Simulation summary

In the lab, Bi2Te3 (R-3m) shows a shear modulus of 18 GPa (polycrystal, 300 K, resonant ultrasound), a Young's modulus of 32.4 GPa (single crystal, bulk, nanoindentation), a C11 of 68.47 GPa (single crystal, 300 K, sound velocity), a C12 of 21.8 GPa (280 K, ultrasound), a C13 of 27.04 GPa (single crystal, 300 K) and a C33 of 52 GPa (Brillouin scattering near the c axis). At the PET-OMat-S+D3(BJ) (machine-learned potential) level, dibismuth tritelluride [R-3m] shows a Voigt–Reuss–Hill shear modulus of 17.71 GPa, an aggregate Young's modulus Y (VRH) of 46.49 GPa, an elastic tensor component C11 of 66.78 GPa, an elastic tensor component C12 of 24.52 GPa, an elastic tensor component C13 of 33.79 GPa and an elastic tensor component C33 of 54.10 GPa.
In experiments on Te (P3121), the shear modulus is 16.7 GPa (polycrystal, 298 K), the Young's modulus is 41 GPa, the C11 is 34.4 GPa (trigonal, single crystal, 298 K), the C12 is 9.1 GPa (single crystal), the C13 is 24.9 GPa (single crystal) and the C33 is 72.2 GPa (single crystal, 295 K, sound velocity). At the PBE+D3 level, trigonal tellurium shows a Voigt–Reuss–Hill shear modulus of 20.71 GPa, an aggregate Young's modulus Y (VRH) of 50.79 GPa, an elastic tensor component C11 of 47.14 GPa, an elastic tensor component C12 of 11.38 GPa, an elastic tensor component C13 of 26.06 GPa and an elastic tensor component C33 of 73.43 GPa.